{"formula": "tetragonal LuAgP2", "sg": "P4/nmm", "xc": "DFT (PBEsol)", "remark": "without LO-TO splitting", "top zone-centre optical mode [cm-1]": 288}
{"formula": "tetragonal Au5Zn3", "sg": "P4/mmm", "case": "under 5 GPa pressure", "xc": "r2SCAN+D3(BJ)+SOC", "mean atomic volume [Å3/atom]": 15}
{"formula": "monoclinic K2Cd2STeSe", "sg": "Cm", "case": "(001) biaxial strain, ε = +1.5%", "xc": "DFT (PBEsol)", "mean atomic volume [Å3/atom]": 31}
{"formula": "trigonal ordered In0.5Al0.5As", "sg": "P3m1", "case": "(11-20) biaxial strain, ε = -1%", "xc": "r2SCAN meta-GGA", "ΔE vs. the undeformed cell [meV per atom]": 2.106, "average in-plane stress (σxx + σyy)/2 (tensile > 0) [GPa]": -1.323}
{"formula": "monoclinic HfScCu2Si2", "sg": "P21/m", "xc": "r2SCAN meta-GGA", "mean atomic volume [Å3/atom]": 15}
{"formula": "hexagonal Ca3Ag3AsP2", "sg": "P-6", "xc": "PET-MAD-S 1.6 (machine-learned potential)", "E_form [eV per atom]": -0.9}
{"formula": "rhombohedral NaCN", "sg": "R3m", "xc": "DFT-LDA", "average electron effective mass [m_e]": 1.10}
{"formula": "hexagonal KLuTe2", "sg": "P63/mmc", "xc": "HSE06 hybrid DFT", "mass density [g cm⁻³]": 5.598, "nearest-neighbor distance averaged over all atoms [Å]": 3.174, "length of lattice vector a [Å]": 4.415, "lattice parameter c [Å]": 16.49, "mean bond length between the K site and its 6 nearest neighbours [Å]": 3.526}
{"formula": "triclinic Li2HgSnS2Te2", "sg": "P1", "xc": "HSE06 hybrid DFT", "theoretical bandgap [eV]": 1.6}
{"formula": "orthorhombic ordered In0.25Ga0.5Al0.25Sb", "sg": "Fmm2", "xc": "DFT (PBEsol)", "absorption edge at α = 10 μm⁻¹ [eV]": 1.351, "reflectance (589 nm) [%]": 43.80, "index of refraction n for 589 nm light": 4.123, "extinction coefficient at 589 nm": 1.761, "index of refraction n for 193 nm light": 0.729, "extinction coefficient at 193 nm": 2.129}
{"formula": "rhombohedral ordered Mg0.25Hg0.5Zn0.25Te", "sg": "R3m", "xc": "MACE-MPA-0 (machine-learned potential)", "mean atomic volume [Å3/atom]": 35}
{"formula": "rhombohedral ordered Mg0.25Hg0.75S", "sg": "R3m", "case": "uniaxial strain ε = -1% along [1-100]", "xc": "HSE06 hybrid DFT", "theoretical minimum direct band gap [eV]": 0.953, "ΔE vs. the undeformed cell [meV per atom]": 0.416, "σ_uniaxial (tensile > 0) [GPa]": -0.508}
{"formula": "rhombohedral LaCrO3", "case": "(10-10) biaxial strain, ε = +3%", "measured": "unstrained LaCrO3 (R-3c): volume 11.79 Å³/atom (diffraction)", "xc": "DFT (PBEsol)", "mean atomic volume [Å3/atom]": 12}
{"formula": "hexagonal HfPtIn", "sg": "P-62m", "xc": "DFT (PBEsol)", "E_form [eV per atom]": -0.8}
{"formula": "Fe5Ge", "sg": "P-3m1", "xc": "PET-OMat-S (machine-learned potential)", "remark": "without LO-TO splitting", "top zone-centre optical mode [cm-1]": 280}
{"formula": "trigonal Pt3Nb2S8", "sg": "P-3m1", "xc": "PET-MAD-S 1.6+D3(BJ) (machine-learned potential)", "mean atomic volume [Å3/atom]": 24}